DFT results

Formula & Symmetry & Case & experiment & Method & Remark & Result \\
\hline
Cl1 I1 Li2 & I$\bar{4}$2d & - & - & LDA & - & calculated electronic band gap 4.15 eV \\
Ag1 Br6 Ti1 & P$\bar{1}$ & - & - & PBEsol & - & G$_{VRH}$ 5.49 GPa; Young's modulus (Voigt–Reuss–Hill average) 14.36 GPa; Poisson's ratio (Voigt–Reuss–Hill average) 0.308; polycrystalline longitudinal elastic wave velocity v$_{l}$ 2.121 km/s; aggregate shear-wave velocity V$_{S}$ 1.118 km/s; θ$_{D}$ from elastic constants 119.8 K \\
Cd6 S3 Se2 Te1 & P31m & - & - & PET-OMat-S (machine-learned potential) & without LO-TO splitting & top zone-centre optical mode 246 1/cm \\
Ru1 Sn2 & I4/mcm & - & - & PBEsol+DMFT & - & maximum long-time d-shell magnetic moment in the paramagnetic phase 0.129 Bohr magnetons; largest instantaneous d-shell moment m$_{inst}$ 1.453 Bohr magnetons; quasiparticle mass enhancement 1/Z 1.135 \\
Sn5 Te1 & C2/m & - & - & HSE06 & - & calculated electronic band gap 0.00 eV \\
Cd1 Mg1 S4 Zn2 & P$\bar{4}$2m & - & - & HISS & - & calculated electronic band gap 3.70 eV \\
Mg2 O6 Ti1 Zr1 & C2/m & - & - & SevenNet-l3i5 (machine-learned potential) & without LO-TO splitting & top zone-centre optical mode 776 1/cm \\
RuLiZn2 & P4/mmm & - & - & HSE06 & - & ΔE$_{f}$ -0.21 eV per atom \\
MgZnTe2 & P-4m2 & -1.2% uniaxial strain along [001] & - & PBEsol+D3(BJ) & - & volume per atom 29.3 Å^3/atom \\
ZrTiAu8 & P4/m & - & - & PBEsol & - & ΔE$_{f}$ -0.40 eV per atom \\
Zn2SSe & R3m & - & - & PBEsol & - & volume per atom 20.7 Å^3/atom \\
Ag1 Co1 Cu1 Ti1 & P4mm & at 8 GPa & - & HSEsol & - & calculated electronic band gap 0.00 eV \\
MnP-type PtGe & Pnma & +0.75% biaxial strain in the (100) plane & - & HSE12s+SOC & - & N(E) within ~0.2 eV of E$_{F}$ 0.202 states/eV per atom; ΔE vs. the undeformed cell 1.352 meV per atom; average in-plane normal stress (+ tensile, − compressive) 1.800 GPa \\
rhombohedral perovskite BiAlO$_{3}$ & - & under biaxial strain of +2.4% in the (11$\bar{2}$0) plane & unstrained BiAlO3 (R3c): a = 5.375, c = 13.391 Å (powder); unstrained BiAlO3 (perovskite, R3c): density = 8.201 g/cm³ (from unit-cell volume) & r2SCAN & - & a-axis lattice constant 5.457 angstrom; c 13.68 angstrom; D$_{calc}$ 8.160 g/cc; average nearest-neighbor distance ⟨d$_{NN}$⟩ 1.949 angstrom; shortest Al–neighbor distance in the first coordination shell 1.869 angstrom; first-shell Al bond distance (max.) 2.055 angstrom \\
HfZrCoNi & Amm2 & -1% biaxial strain in the (001) plane & - & HSE06 & - & volume per atom 15.8 Å^3/atom \\
Al1 Ga1 Pd1 & F$\bar{4}$3m & - & - & HISS & - & minimum optical phonon frequency ω$_{min}$ at the Γ point (imaginary modes negative) 178.7 1/cm \\